{"compound": "YScAl2N4", "space_group": "R-3m", "system": "(11-20) surface, 6.2 Å film", "method": "PBEsol", "ionization potential (IP) [eV]": 3.6}
{"compound": "indium (In)", "space_group": "I4/mmm", "system": "(101) face, 10.8 Å thick layer", "method": "PBE", "calculated E_gap [eV]": 0.0, "observed": "bulk In (I4/mmm): band gap 0 eV (a metal, no gap)"}
{"compound": "ZrHf2CN2", "space_group": "C2", "method": "PBEsol", "remark": "doubtful: it includes the strain energy of another functional's geometry", "energy relative to the composition-weighted average of ZrHf2N3 and ZrHf2C3 in their Immm forms [meV/atom]": -50.45}
{"compound": "SnGe2Si2", "space_group": "Cm", "system": "substitutional As on the Si site (As_Si) (site 3 of 4), 1 out of 12", "method": "PBE", "remark": "doubtful", "substitution energy E_sub [eV]": 0.0}
{"compound": "CaSrF4", "space_group": "R-3m", "system": "neutral F interstitial, 24-atom cell", "method": "SCAN", "calculated largest energy gap near the Fermi level [eV]": 6.595, "calculated gap between the highest occupied and lowest unoccupied levels [eV]": 1.029}
{"compound": "Ga3Al2P4As", "space_group": "R3m", "system": "(11-20) face, 7.9 Å thick layer", "method": "BLYP", "remark": "doubtful: it includes the strain energy of another functional's geometry", "γ_surf [J/m²]": 0.6}
{"compound": "VSiC2", "space_group": "P3m1", "system": "substitutional B on the Si site (B_Si) (site 2 of 2), 1 out of 8", "method": "PBE", "remark": "doubtful: the average over energy may be far from the value at the Fermi level itself, and can even change the other way", "mean density of states in a window of roughly ±0.4 eV centred on EF [states/eV per atom]": 0.424}
{"compound": "ScNbGa2", "space_group": "P4/mmm", "method": "PBEsol", "lattice parameter a [angstrom]": 2.888, "lattice constant c [angstrom]": 8.082, "theoretical density [g cm⁻³]": 6.830, "average nearest-neighbour interatomic distance [angstrom]": 2.850, "shortest interatomic distance d_min [angstrom]": 2.837}
{"compound": "tetragonal tin monoxide", "system": "substitutional In on the Sn site (In_Sn), 1 out of 16", "method": "optB88-vdW", "mean density of states in a window of roughly ±0.4 eV centred on EF [states/eV per atom]": 0.092}
{"compound": "InGaO3", "space_group": "R32", "method": "LDA", "average volume per atom [Å^3/atom]": 11, "observed": "InGaO3 (P63/mmc): volume 11.42 Å³/atom (diffraction)"}
{"compound": "Ga4Te2SeS", "space_group": "Cm", "method": "r2SCAN+D3(BJ)", "incompressibility [GPa]": 28}
{"compound": "MnCoF4", "system": "(100) thin film, ~10 Å thick ({110} of the parent tetragonal lattice), outermost F replaced by Br", "method": "PBE+U", "largest local magnetic moment (spin contribution) [μB]": 4.590}
{"compound": "MnS", "space_group": "R-3m", "method": "PBEsol", "lattice parameter a [angstrom]": 3.574, "lattice constant c [angstrom]": 8.654}
{"compound": "wurtzite cadmium sulfide", "system": "substitutional Au on the Cd site (Au_Cd), 1 out of 18", "method": "PBEsol", "remark": "doubtful", "substitution energy E_sub [eV]": 2.4}
{"compound": "InGaPAs", "space_group": "R3m", "method": "WC", "formation energy per atom [eV/atom]": -0.2}
{"compound": "ScGaGeSiO7", "space_group": "P1", "method": "HSE06", "calculated largest energy gap near the Fermi level [eV]": 5.825, "calculated gap between the highest occupied and lowest unoccupied levels [eV]": 5.825}